Calculated properties

We ran r2SCAN on the (100) surface of Ru2CoAl3 (space group Cmmm) (8.3 Å film) and found that its surface energy per unit area is 2.5 J/m². When the (111) antifluorite lithium selenide surface (13.7 Å film) is calculated with LDA, the surface energy per unit area is 0.4 J/m². We ran PBE on TaC (tantalum carbide) (space group P6_3mc, hexagonal) and found that its cell volume per atom is 14 Å3/atom. Measurements on TaC (Fm-3m) find a volume of 11.04 Å³/atom (diffraction). We ran RPBE on Si2GeO6 (space group C2, monoclinic) (remark: doubtful: it includes the strain energy of another functional's geometry) and found that its energy relative to the composition-weighted average of GeO2 and SiO2 in their P3221 forms is 14.73 meV/atom. When BaPbTiSnO6 (space group F-43m, cubic) is calculated with MS2, the highest phonon frequency at q = 0 for the cell used in the calculation is 794.8 1/cm. We ran optB88-vdW on a nanosheet of 1T-hafnium disulfide (space group P-3m1, trigonal) (1 layer) and found that its theoretical minimum direct energy gap is 2.086 eV. When a neutral vacant titanium site (Va_Ti) in YTiGe (space group P4/nmm, tetragonal) (24-atom cell) is calculated with PBEsol, the mean density of states in a window of roughly ±0.4 eV centred on EF is 1.173 states/eV per atom. We ran PBEsol on W2MoGe2Si4 (space group Fmm2, orthorhombic) and found that its cell volume per atom is 14 Å3/atom. When Sc substituting for Zr (site 1 of 2) in Zr3Ag (space group P4/mmm) (under -1% of biaxial strain in the (001) plane, 4.17% Sc) is calculated with PBEsol, the mean density of states in a window of roughly ±0.4 eV centred on EF is 1.239 states/eV per atom. We ran revTPSS on the (100) TaNbO5 surface (space group Pmn2_1, orthorhombic) (7.7 Å film) (remark: doubtful: it includes the strain energy of another functional's geometry) and found that its surface energy per unit area is 0.6 J/m². We ran PBE on nitrogen replacing oxygen (N_O) in alpha-quartz silica (space group P3_221, trigonal) (1 in 18) and found that its net μ_spin per cell is 1 μB and its maximum local spin moment is 0.542 μB. We ran PET-MAD-S 1.6 (machine-learned potential) on In2Al5AsSbP5 (space group Cm, monoclinic) and found that its formation energy is -0.5 eV per atom. When Cd6SeS2Te3 (space group P31m, trigonal) is calculated with Stillinger-Weber (force field), the transverse acoustic velocity vT in polycrystalline form is 2.137 km/s and the Debye temperature from elastic wave velocities is 228.9 K. We ran LDA on Na2CuF4 (space group P2_1/c, monoclinic) and found that its magnetic moment is 0.1 μB/atom. When bismuth replacing germanium (Bi_Ge) in ordered Si0.5Ge0.25Sn0.25 (space group R3m, rhombohedral) (1 in 7) is calculated with PBE, the lattice parameter a is 4.138 Å, the cell parameter along the c axis is 20.52 Å, the ⟨dNN⟩ (dopant site, 4-fold coordination) is 2.809 Å and the ΔV/V (per-atom volumes) is 2.249 %. We ran PBEsol on a sheet of Sn2Ge2H (with Br for the outermost H) and found that its work function φ is 5.7 eV. When the (10-10) C14 CaMg2 surface (5.4 Å film) is calculated with PBE (remark: doubtful: it includes the strain energy of another functional's geometry), the surface energy per unit area is 0.6 J/m². When Ti2TaAl3 (space group Pmmm, orthorhombic) is calculated with MACE-MPA-0 (machine-learned potential), the wavenumber of the lowest-lying optical phonon at the Brillouin zone centre (negative if imaginary) is 67.02 1/cm. We ran MACE-MPA-0 (machine-learned potential) on Mg2CdAs2 (space group P-4m2, tetragonal) and found that its Voigt–Reuss–Hill shear modulus is 21.59 GPa, its Hill Young's modulus EH is 57.00 GPa, its C11 is 87.86 GPa, its C12 is 32.74 GPa, its C13 is 35.72 GPa and its C33 is 90.30 GPa. When the (010) BAlN2 surface (space group Pmn2_1, orthorhombic) (5.0 Å film) is calculated with PBEsol, the surface energy per unit area is 5.6 J/m². When the (100) Ga2NP surface (space group Pmn2_1, orthorhombic) (7.0 Å film) is calculated with LDA (remark: doubtful: it includes the strain energy of another functional's geometry), the surface energy per unit area is 0.7 J/m². When the (11-20) GaAl3P3As surface (space group R3m, rhombohedral) (3.9 Å film) is calculated with HSE06, the theoretical minimum direct energy gap is 2.989 eV. When iodine replacing selenium (I_Se) (site 2 of 2) in ε-indium monoselenide (space group P-6m2, hexagonal) (1 in 16) is calculated with PBE+D3(BJ), the lattice parameter a is 4.054 Å, the cell parameter along the c axis is 16.60 Å, the ⟨dNN⟩ (dopant site, 3-fold coordination) is 3.019 Å and the ΔV/V (per-atom volumes) is 1.784 %. When a neutral vacant gallium site (Va_Ga) (site 2 of 3) in ordered Ga1.5Al0.5O3 (space group R3, rhombohedral) (40-atom cell, from the pure elements) is calculated with r2SCAN, the formation energy E_f is 9.6 eV. When the (11-20) GaAlAsSb surface (space group R3m, rhombohedral) (6.4 Å film) is calculated with AM05, the electron affinity (EA) is 4.6 eV. When the (110) surface of Ta2O5 (space group Cmmm) (11.1 Å film) is calculated with HSE06@PBE, the theoretical minimum direct energy gap is 4.752 eV. Experiment gives bulk Ta2O5 (Amm2) a band gap of 4.0 eV (powder, diffuse reflectance). When the (111) fcc gold surface (7.1 Å film) is calculated with MACE-MPA-0 (machine-learned potential), the surface energy per unit area is 0.7 J/m². In the lab, Au (Fm-3m) shows a mean surface energy of 1.41 J/m² (near melting point). When a nanosheet of ordered GeSe0.5Te0.5 (space group P2_1/m, monoclinic) (1 layer) is calculated with HSE06@PBE, the electron affinity (EA) is 3.5 eV. When the (010) PtNiGeSi surface (space group P2_1/m, monoclinic) (3.6 Å film) is calculated with PBE, the work function φ is 4.5 eV. We ran PBE on B1 rubidium iodide and found that its theoretical largest Eg near the Fermi energy is 3.776 eV and its theoretical HOMO-LUMO energy gap ΔEHL is 3.776 eV. Experiment gives it an optical gap of 5.7 eV (lowest absorption peak). When the (111) bcc iron surface (6.6 Å film) is calculated with PBEsol, the magnetic moment is 2.6 μB/atom. When a neutral S vacancy in Sn2S3Te (space group R-3m) (24-atom cell, from the pure elements) is calculated with PBEsol, the formation energy E_f is 1.2 eV.